First-principles data

- CsPbI2Cl [P4/mmm]: DFT (PBE) bulk modulus K 17 GPa
- cadmium mercury selenide CdHgSe$_2$ [P3m1]: DFT (PBEsol) average volume per atom 28.6 A^3/atom
- wurtzite BP, (11$\bar{2}$0) slab, 4.7 Å film: HSEsol calculated direct gap E$_g$,dir 1.471 eV [lab value: BP (F-43m): smallest direct gap 4.25 eV (film, photo- and electroreflectance)]
- TaNb$_2$CN$_2$ [P$\bar{6}$m2], W$_\text{Nb}$, 1 in 8: DFT (PBEsol) length of lattice vector a 2.952 Å, lattice constant c 8.561 Å, average distance from the dopant site to its 6 nearest neighbors 2.206 Å, relative change in mean atomic volume -0.698 %
- LiAlPI [R3m]: DFT (PBE) average volume per atom 28.1 A^3/atom
- CdGeAs2 [Amm2], In substituting for Ge (site 1 of 2), 12.5% In: revPBE+D3(BJ) (remark: doubtful: the average over energy may be far from the value at the Fermi level itself, and can even change the other way) density of electronic states g(E) within roughly 0.4 eV on either side of the Fermi level 0.265 states/eV per atom
- Sn$_2$CGe [R3m]: DFT (PBEsol) (remark: without LO-TO splitting) ω$_{max}$(Γ) 524 cm^-1
- Hf$_3$Si$_3$N$_8$ [R3], neutral V$_\text{N}$ (next to 2 Si), 28-atom cell, from the pure elements: WC (remark: doubtful: it includes the strain energy of another functional's geometry) E$_{form}$ 3.74 eV
- GeBi2Te4 [R3m], sheet, 1 layer: rVV10 (remark: doubtful) ionisation energy 4.76 eV
- LuScSi$_2$O$_7$ [C2]: DFT (PBEsol) length of lattice vector a 6.616 Å, b-axis length 8.630 Å, lattice constant c 4.700 Å
- BAlNP [R3m], (11$\bar{2}$0) slab, 9.5 Å film: DFT (PBEsol) ionisation energy 5.05 eV
- Cu-Sn compound Cu$_3$Sn [Pmmn], (100) slab, 6.5 Å film: revPBE density of electronic states g(E) within roughly 0.2 eV on either side of the Fermi level 0.376 states/eV per atom
- Fe2AsCl, Te substituting for Cl in a sheet, 25% Te: DFT (PBE) (remark: doubtful) work function φ 5.01 eV
- Mg5ZnAl4N8 [P1]: r2SCAN meta-GGA average distance between Zn and its 6 nearest neighbours 2.278 Å
- zirconium titanium silicide ZrTiSi$_2$ [Pmc2$_1$]: PET-OMat-S (machine-learned potential) (remark: without LO-TO splitting) ω$_{max}$(Γ) 416 cm^-1
- Au3AgIn [P3m1], neutral Au-on-Ag antisite, 30-atom cell: vdW-DF2 (remark: doubtful) density of electronic states g(E) within roughly 0.4 eV on either side of the Fermi level 0.293 states/eV per atom